Simulation summary

crystal & symmetry & system & method & calculated bandgap energy [eV] & experimental value \\
\hline
aluminium nitride & - & -1% uniaxial strain along [0001] & HSE06 hybrid DFT & 5.62 & unstrained AlN (hexagonal, P63mc): band gap = 6.28 eV (0 K) \\
InGeP & No. 8 & - & HSE06 hybrid DFT & 0.00 & - \\
scheelite-type HfSiO4 & I41/a & - & DFT (PBEsol) & 4.87 & HfSiO4 (amorphous): band gap = 6.0 eV \\
β-beryllium monoxide & - & +2.4% biaxial strain in the (100) plane & HSE06 hybrid DFT & 8.71 & unstrained BeO (wurtzite, P63mc): band gap = 10.6 eV \\
Ge$_2$MnSe$_4$ & No. 166 & at 1 GPa & r2SCAN meta-GGA & 0.00 & - \\
CrAu$_3$ & No. 221 & - & rVV10 & 0.00 & - \\
MgTlO6I & P312 & - & M08-SO & 4.90 & - \\
GePb2Te3 & P-3m1 & - & HSE06 hybrid DFT & 1.00 & - \\
Ga$_3$Al$_2$AsSb$_4$ & No. 44 & +0.75% uniaxial strain along [010] & HSEsol & 0.89 & - \\
Ag$_5$Al$_3$ & No. 123 & - & DFT-LDA & 0.00 & - \\
MgSc$_2$SnN$_4$ & No. 121 & - & RS-DDH & 3.36 & - \\
Ga2Se2Te & I41md & -3% uniaxial strain along [001], other dimensions held & HSE06 hybrid DFT & 2.60 & - \\
KRbMg$_3$GeP$_4$ & No. 3 & +2.4% uniaxial strain along [001] & RS-DDH & 1.91 & - \\
Ti$_2$CSi & No. 31 & on the lattice of Zr2CSi & DFT (PBEsol) & 0.00 & - \\
Sc$_3$AlN$_4$ & No. 221 & -0.75% uniaxial strain along [001] & r2SCAN+rVV10 & 0.74 & - \\
K$_2$ScInI$_4$Br$_2$ & No. 2 & on the lattice of Rb2ScInI4Br2 & DFT-LDA & 1.78 & - \\
Cd$_4$SSe$_2$Te & No. 123 & - & HISS & 0.00 & - \\
BaMnSnSb & No. 63 & - & DFT (PBEsol) & 0.00 & - \\
Sr2MgBN3 & P4/mmm & - & DFT-LDA & 0.81 & - \\
Ta$_4$NbMoC$_3$ & No. 156 & - & HISS & 0.00 & - \\
Cd2Sn2AsSb3 & C2 & - & HISS & 0.51 & - \\
yttrium selenide fluoride & No. 62 & - & B1WC & 3.39 & - \\
Al$_5$N$_2$P$_2$Sb & No. 160 & - & HSE06 hybrid DFT & 0.00 & - \\
CaAgP & No. 194 & - & r2SCAN meta-GGA & 0.44 & - \\
Ba$_2$AlVO$_6$ & No. 225 & on the lattice of Sr2AlVO6 & PBE0-1/3 & 4.17 & - \\
Sr4N2HI & R-3m & on the lattice of Ba4N2HI & PBE0+SOC & 3.07 & - \\
Al$_4$C$_2$SSe & No. 82 & +5.4% shear strain between [100] and [001] & HSE06 hybrid DFT & 2.13 & - \\
LaYAuPd & No. 216 & - & DFT (PBEsol) & 0.00 & - \\
YScSe2 & R-3m & - & MS-B86bl & 0.00 & - \\
AlGaSnI$_6$ & No. 146 & - & rVV10 & 1.92 & - \\
Ti3MoIr2 & Cmmm & - & OFR2 & 0.00 & - \\
LuHOSe & P21/m & - & HSE06 hybrid DFT & 3.15 & - \\